First-principles data

* BaSr3Zn8Al2Sn6 (space group Fmm2): DFT-r2SCAN average distance from Sr to its 16 nearest neighbors 3.559 Å
* strontium manganese palladium arsenide (SrMnPdAs2) (space group I-4m2), (100) slab, 8.3 Å thin film: HSEsol theoretical VBM–CBM gap 0.00 eV
* Rh-Pd compound RhPd5 (space group Cmmm): r2SCAN+D3(BJ)-ATM cell volume per atom 14.6 Å³/atom
* zirconium tungsten molybdenum nitride (ZrWMoN2) (space group Cc), (010) slab, 7.8 Å thin film: DFT-r2SCAN mean nearest-neighbor separation 2.069 Å, geometric slab thickness excluding atomic radii 7.070 Å, smallest interatomic separation 1.977 Å
* cobalt silicide (Co3Si) (space group P6_3/mmc), Ti replacing Si, 1-in-6 replacement: DFT-r2SCAN density of states N(E) averaged over approximately E_F ± 0.4 eV 1.071 states/eV per atom
* gamma-InSe (space group R3m), Mn replacing In (site 2 of 2), 1-in-14 replacement: DFT (LDA) (remark: doubtful: the moment doesn't fit the electron count, so bands are partly filled on this k-mesh) net spin magnetic moment per cell 4.25 Bohr magnetons, highest spin moment of any atom 3.855 Bohr magnetons
* V2RhC (space group P63/mmc): PET-OMat-S (machine-learned potential) Hill-averaged shear modulus G_H 104.8 GPa, Young's modulus (Voigt–Reuss–Hill average) 272.8 GPa, elastic constant C11 403.9 GPa, elastic constant C12 128.8 GPa, elastic constant C13 144.2 GPa, elastic constant C33 417.0 GPa
* Ir6TeS3 (space group R3): PET-OMAD-S (machine-learned potential) Γ-point frequency of the computational cell's topmost phonon branch 336.2 cm^-1
* cadmium zinc sulfide (Cd2Zn3S5) (space group C2), (100) slab, 13.2 Å thin film: PBEsol+D3(BJ) theoretical minimum vertical band gap 1.100 eV
* L12 Fe3Ga: r2SCAN+rVV10 cell volume per atom 12.0 Å³/atom [measured: volume = 12.45 Å³/atom (diffraction)]
* Sc2BiTe (space group R3m): DFT-HSE06 density of states N(E) averaged over approximately E_F ± 0.4 eV 0.511 states/eV per atom
* magnesium yttrium cobalt oxide (MgY2CoO6) (space group R-3): DFT-PBEsol S-wave velocity of the polycrystalline material 3.287 km s⁻¹, elastic Debye temperature θ_D 500.8 K